PET-MAD-S 1.6 (machine-learned potential) predicts that Cd8Zn4Se3S5Te4 (P1) has a ΔEf of -0.72 eV/atom.

PBE predicts that a (11-20) slab of YZnPO (No. 166) (5.8 Å thick film) has an EA of 2.78 eV.

AM05 predicts that a neutral Sn vacancy defect (v_Sn) in SnS2 (No. 122) (30-atom supercell) has a computed widest band gap in the vicinity of the Fermi level of 1.499 eV and a computed highest occupied to lowest unoccupied eigenvalue gap of 1.499 eV. As measured, undoped SnS2 (CdI2 type, P-3m1) has a band gap of 2.21 eV (single crystal, 300 K, indirect, allowed transitions, optical absorption).

PBEsol predicts that PbSi3CGe3 (No. 8) has a closest atom–atom distance of 1.904 Å.

PBEsol gives a freestanding sheet of Sn3MgO4 (remark: doubtful) an ionization potential of 4.76 eV.

PBE predicts that Al6Sb5P (Cm) has an average nearest-neighbor distance around P (CN = 4) of 2.441 Å and an average nearest-neighbor distance around Sb (CN = 4) of 2.688 Å.

PET-MAD-S 1.6 (machine-learned potential) gives neutral interstitial Ge (Ge_i) in simple cubic Ge (relative to the pure elements, supercell of 32 atoms) a ΔEf of 1.07 eV.

PBE predicts that a neutral Ge vacancy (site 6 of 11) in Ge11C (P3m1) (36-atom cell, C-rich) has a ΔEf of 1.14 eV.

PBE predicts that a neutral O vacancy defect (v_O) (site 3 of 3) in KNiP3O9 (No. 146) (28-atom supercell) has an average outward breathing displacement of the defect's nearest neighbours of -0.181 Å and a largest displacement of a host atom of 0.188 Å.

PBEsol predicts that FeCu (P4/mmm) has a lowest zone-center optical phonon frequency (negative if imaginary) of 191.2 cm-1.

SevenNet-0 (machine-learned potential) gives Ca2CrWO8 (No. 119) a Hill-averaged shear modulus GH of 21.11 GPa, a VRH Young's modulus of 56.79 GPa, a highest Gamma-point phonon wavenumber of the calculated cell of 906.6 cm-1 and an E_mix (ref. CaCrO4 and CaWO4, both I41/amd) of 22.66 meV per atom.

r2SCAN gives a (110) slab of Ga3AsN2 (No. 36) (10.3 Å thick film) an ionization potential of 5.63 eV.

WC predicts that a freestanding sheet of Nb2SnPtS8 (remark: doubtful: it includes the strain energy of another functional's geometry) has a ΔE_mix vs. isostructural 2D NbSnS4 and 2D NbPtS4 of 10.40 meV per atom.

r2SCAN predicts that the (010) surface of HfZr2N3 (Immm) (9.1 Å film) has a work function Φ of 1.94 eV.

PBEsol predicts that a Cu substitutional on Cd (Cu_Cd) in Pb3CdTe4 (No. 166) (1 out of 4) has an a-axis length of 4.443 Å, a lattice parameter c of 43.59 Å, an average nearest-neighbor distance at the 6-coordinate dopant site of 2.862 Å and a lattice volume change on a per-atom basis of -1.980 %.

PET-OMat-S+D3(BJ) (machine-learned potential) gives a neutral Te-on-Se antisite (site 1 of 3) in Mo4S3Se3Te2 (P3m1) (36-atom cell, from the pure elements) a ΔEf of 0.66 eV.

PBEsol gives InAl4GaAs6 (No. 156) a direction-averaged hole mass mh (harmonic mean) of 0.228 m_e and an E_mix (ref. InGa5As6 and InAl5As6, both P3m1) of 0.732 meV per atom.

PBE0@PBE predicts that a (11-20) slab of CuPt-ordered GaP0.5As0.5 (7.8 Å thick film) has an ionization potential of 5.86 eV.

PBEsol gives a neutral Te vacancy in a sheet of GaGeTe (24-atom cell) (remark: doubtful) an EA of 4.59 eV.

optB86b-vdW gives a (110) slab of TiGeSi (No. 22) (6.3 Å thick film) a work function Φ of 4.79 eV.

PBE gives a P substitutional on As (P_As) (7-fold site) in ZrAs2 (No. 62) (1 out of 16) an a-axis length of 6.832 Å, a length of lattice vector b of 3.707 Å, a lattice parameter c of 9.119 Å, an average nearest-neighbor distance at the 7-coordinate dopant site of 2.849 Å and a lattice volume change on a per-atom basis of -0.729 %.

PBEsol gives InGa4Al3As8 (Pm) a direction-averaged hole mass mh (harmonic mean) of 0.119 m_e.

r2SCAN gives ScTe (P63/mmc) an a-axis length of 4.136 Å and a lattice parameter c of 13.77 Å. When it is measured, a = 4.097, c = 13.602 Å (293 K, diffraction).

MEAM (force field) gives MnFeNi (No. 47) a volume per atom of 11.8 Å^3/atom.